Task: estimate the GGA-PBEsol result for RbKAs2F8 (C2) (remark: doubtful).
Answer: c 7.923 Å

Q: What does HSE give for K2NiF4-type calcium orthosilicate (I4/mmm) (ε_biax = +3% in the (100) plane)?
A: The c is 12.00 Å, the ρ is 3.704 g cm⁻³, the mean nearest-neighbor separation is 1.980 Å, the shortest bond length from O to its first coordination sphere is 1.751 Å, the longest O–neighbour distance in the first coordination sphere is 1.838 Å and the ε⊥ (normal to the (100) plane) is -1.894 %.
In the lab, Ca2SiO4 (K2NiF4 type, I4/mmm) shows a = 3.564, c = 11.66 Å (synthesized at 22-26 GPa, powder X-ray diffraction). In the lab, unstrained Ca2SiO4 (α') shows a density of 3.31 g/cm³.

Task: estimate the r²SCAN result for Cs2P2SO5 (Imm2) (ε_biax = +2% in the (001) plane) (remark: doubtful: two programs disagree under PBEsol).
Answer: c 8.078 Å

Q: What does HSE give for AgCuZnSiSe4 (I-4) (ε_biax = -1% in the (100) plane)?
A: The c is 11.58 Å, the ρ is 5.296 g cm⁻³, the mean nearest-neighbor separation is 2.378 Å, the shortest bond length from Si to its first coordination sphere is 2.295 Å, the longest Si–neighbour distance in the first coordination sphere is 2.296 Å and the ε⊥ (normal to the (100) plane) is 1.218 %.

Q: What does r2SCAN+D3(BJ) give for boron monoselenide (R-3m) (ε_biax = -0.8% in the (0001) plane) (remark: doubtful: the cell may not be fully relaxed)?
A: The c is 21.15 Å and the ρ is 4.692 g cm⁻³.

Task: estimate the HSE result for rutile SnO2 (P42/mnm) (+1% biaxial strain in the (100) plane).
Answer: c 3.220 Å, ρ 6.892 g cm⁻³, mean nearest-neighbor separation 2.059 Å, shortest bond length from O to its first coordination sphere 2.059 Å, longest O–neighbour distance in the first coordination sphere 2.069 Å and ε⊥ (normal to the (100) plane) -1.267 %
In experiments on unstrained SnO2 (rutile, P42/mnm), a = 4.737, c = 3.186 Å (low temperature) and the density is 6.994 g/cm³.

Q: What does r²SCAN give for BePbSb2 (I-42d) (+1% biaxial strain in the (100) plane)?
A: The c is 12.52 Å, the ρ is 6.436 g cm⁻³, the mean nearest-neighbor separation is 2.587 Å, the shortest bond length from Sb to its first coordination sphere is 2.474 Å, the longest Sb–neighbour distance in the first coordination sphere is 2.476 Å and the ε⊥ (normal to the (100) plane) is -0.934 %.

Task: estimate the r²SCAN result for CuAgSO4 (I-4) (remark: doubtful: two programs disagree under PBEsol).
Answer: c 5.639 Å

Task: estimate the r²SCAN result for K3AuC4N4 (R3c) (remark: doubtful: two programs disagree under PBEsol).
Answer: c 17.06 Å

Task: estimate the r2SCAN+D3(BJ) result for B2S2O9 (C2) (remark: doubtful: two programs disagree under rVV10).
Answer: c 8.541 Å
When it is measured, a = 7.76, b = 4.166, c = 8.613 Å (quoted from Logemann and Wickleder, on the paper's own axes).

Task: estimate the HSE result for dilithium peroxide (P42/mnm) (-0.8% uniaxial strain parallel to [100]).
Answer: c 3.401 Å, ρ 1.969 g cm⁻³, mean nearest-neighbor separation 1.693 Å, shortest bond length from Li to its first coordination sphere 1.906 Å, longest Li–neighbour distance in the first coordination sphere 1.920 Å and mean transverse normal strain 0.343 %
In experiments on unstrained LiO (P63/mmc), the density is 2.31 g/cm³.

Q: What does r²SCAN give for KBe2BO3F2 (R32) (-0.75% biaxial strain in the (10-10) plane)?
A: The c is 18.39 Å, the ρ is 2.470 g cm⁻³, the mean nearest-neighbor separation is 1.586 Å, the shortest bond length from F to its first coordination sphere is 1.520 Å, the longest F–neighbour distance in the first coordination sphere is 1.520 Å and the ε⊥ (normal to the (10-10) plane) is 0.281 %.
Experimentally, unstrained KBe2BO3F2 (R32) has a = 4.427, c = 18.744 Å (diffraction) and a density of 2.4 g/cm³ (single crystal).

Q: What does r²SCAN give for Ga7P4As3 (R3m) (remark: doubtful: two programs disagree under PBEsol)?
A: The c is 67.21 Å.

Q: What does r²SCAN give for Ba2BeN2 (I4/mmm) (-0.75% uniaxial strain along [100])?
A: The c is 12.16 Å, the ρ is 5.083 g cm⁻³, the mean nearest-neighbor separation is 2.010 Å, the shortest bond length from N to its first coordination sphere is 1.543 Å, the longest N–neighbour distance in the first coordination sphere is 1.543 Å and the mean transverse normal strain is 0.166 %.

Task: estimate the r²SCAN result for MgZnSn2As4 (I-4) (ε_biax = +2% in the (100) plane).
Answer: c 12.14 Å, ρ 4.834 g cm⁻³, mean nearest-neighbor separation 2.546 Å, shortest bond length from Zn to its first coordination sphere 2.496 Å, longest Zn–neighbour distance in the first coordination sphere 2.498 Å and ε⊥ (normal to the (100) plane) -2.226 %

Task: estimate the r2SCAN+D3(BJ) result for 1T-stannic selenide (P-3m1) (+1% uniaxial strain parallel to [0001]) (remark: doubtful: two programs disagree under rev-vdW-DF2).
Answer: c 6.284 Å
As measured, unstrained SnSe2 (hexagonal layered, P-3m1) has a = 3.81, c = 6.133 Å (powder X-ray diffraction).